Simulation summary

When SiO2 (amorphous, fused silica) is measured, the band gap is 8.9 eV.
Q: What does DFT-PBEsol give for α-cristobalite SiO₂ (space group P4₁2₁2)?
A: The calculated widest band gap in the vicinity of the Fermi level is 5.715 eV and the calculated energy separation between the highest filled and lowest empty states is 5.715 eV.

Q: What does SevenNet-0+D3(BJ) (machine-learned potential) give for a sheet of CaH4CdO4 (space group P2/m) (1 layer)?
A: The cleavage energy is 0.41 J/m².

Task: estimate the optB86b-vdW result for tetragonal SrPd₂As₂(100) surface (space group P4/nmm) (film 6.7 angstroms in thickness) (remark: doubtful: it includes the strain energy of another functional's geometry).
Answer: γ_surf 1.01 J/m²

Q: What does PET-OMat-S (machine-learned potential) give for a neutral N vacancy defect (site 3 of 6) in trigonal InGa₂N₃ (space group P3m1) (pure-element reservoirs, 36-atom supercell)?
A: The formation energy is 2.27 eV.

Q: What does DFT-PBE give for trigonal In₃TeSeS(112̄0) surface (space group P3m1) (film 4.1 angstroms in thickness)?
A: The electronic DOS in a window of about ±0.2 eV centered on the Fermi energy is 0.270 states/eV per atom.

Q: What does DFT-PBE give for a neutral Ba vacancy defect in cubic Ba₂TiSnO₆ (space group Fm3̄m) (pure-element reservoirs, 30-atom supercell) (remark: doubtful: it includes the strain energy of another functional's geometry)?
A: The formation energy is 8.27 eV.

Task: estimate the DFT (LDA) result for hexagonal TiAl (space group P6̄m2).
Answer: electronic DOS in a window of about ±0.2 eV centered on the Fermi energy 1.259 states/eV per atom and mean Fermi speed 2.916 10⁵ m/s

Task: estimate the PBEsol+D3(BJ) result for rhombohedral BiSbTe₃ (space group R3m) (remark: doubtful: it includes the strain energy of another functional's geometry).
Answer: E_form -0.15 eV atom⁻¹

Task: estimate the rev-vdW-DF2 result for Sb at the Hf position (next to 6 Se) in hexagonal HfSeTe (space group P6̄m2) (12.5% Sb doping, -0.5% biaxial strain in the (0001) plane).
Answer: electronic DOS in a window of about ±0.4 eV centered on the Fermi energy 0.454 states/eV per atom

Q: What does DFT-PBEsol give for 2H-LiNbS₂(112̄0) surface (film 5.0 angstroms in thickness)?
A: The γ_surf is 1.57 J/m².

Q: What does DFT-PBEsol give for a neutral C-on-Si antisite (site 1 of 4) in MoSi2C3 (space group P3m1) (48-atom cell)?
A: The electronic DOS in a window of about ±0.4 eV centered on the Fermi energy is 0.310 states/eV per atom.

In the lab, VC (Fm-3m) shows a volume of 9.14 Å³/atom (diffraction).
Task: estimate the DFT-PBEsol result for hexagonal VC (space group P6̄m2).
Answer: mean atomic volume 9.0 Å³/atom